| Compound | Symmetry | Case | lab value | Theory | Remark | Result |
|---|---|---|---|---|---|---|
| SnK4S4 | P-43m | - | - | revPBE | - | formation energy -0.93 eV atom⁻¹ |
| Mo2W2SSe7 | Cm | -1.5% biaxial strain in the (100) plane | - | PBE+D3(BJ) | - | length of lattice vector a 26.15 Å; length of lattice vector b 3.212 Å; lattice constant c 5.563 Å; crystallographic density D_x 8.323 g/cm³; average nearest-neighbor distance ⟨d_NN⟩ 2.489 Å; d_min(W–first shell) 2.401 Å |
| GaInO3 | R-3 | - | GaInO3 (P63/mmc): volume = 11.42 Å³/atom (diffraction) | DFT (r2SCAN) | - | cell volume per atom 11.2 Å³ per atom |
| HfZrO4 | P4/mmm | - | - | DFT (r2SCAN) | - | crystallographic density D_x 8.541 g/cm³; average nearest-neighbor distance ⟨d_NN⟩ 2.187 Å; length of lattice vector a 3.580 Å; lattice constant c 5.063 Å; avg. NN distance at the Zr site (8 neighbors) 2.200 Å |
| D019 Cd3Mg | - | - | - | DFT (PBEsol) | without LO-TO splitting | highest-frequency Γ mode without LO–TO splitting 230 1/cm |
| MoWS4 | - | sheet | - | DFT (PBE) | - | VBM depth below vacuum 5.81 eV |
| AlGaAsSb | R3m | - | - | DFT-LDA | - | formation energy -0.28 eV atom⁻¹ |
| SnAlKO4 | P31c | - | - | MACE-MPA-0 (machine-learned potential) | - | lowest Γ-point phonon frequency excluding acoustic modes (imaginary reported as negative) -86.91 1/cm |
| ZnMgO2 | P-4m2 | +1.2% biaxial strain in the (001) plane | - | DFT (PBE) | - | cell volume per atom 12.3 Å³ per atom |
| HgMg2SeTe2 | I-4m2 | +2.4% biaxial strain in the (001) plane | - | DFT (PBEsol) | - | strain-induced change in total energy 3.705 meV/atom; half-trace of the in-plane stress tensor (compression negative) 0.780 GPa |
| Hg2SSe | P3m1 | -2.4% biaxial strain in the (0001) plane | - | DFT (PBEsol) | without LO-TO splitting | highest-frequency Γ mode without LO–TO splitting 257 1/cm |
| Ga3PAs2 | Imm2 | - | - | DFT (PBE) | - | theoretical minimum direct band gap 0.535 eV |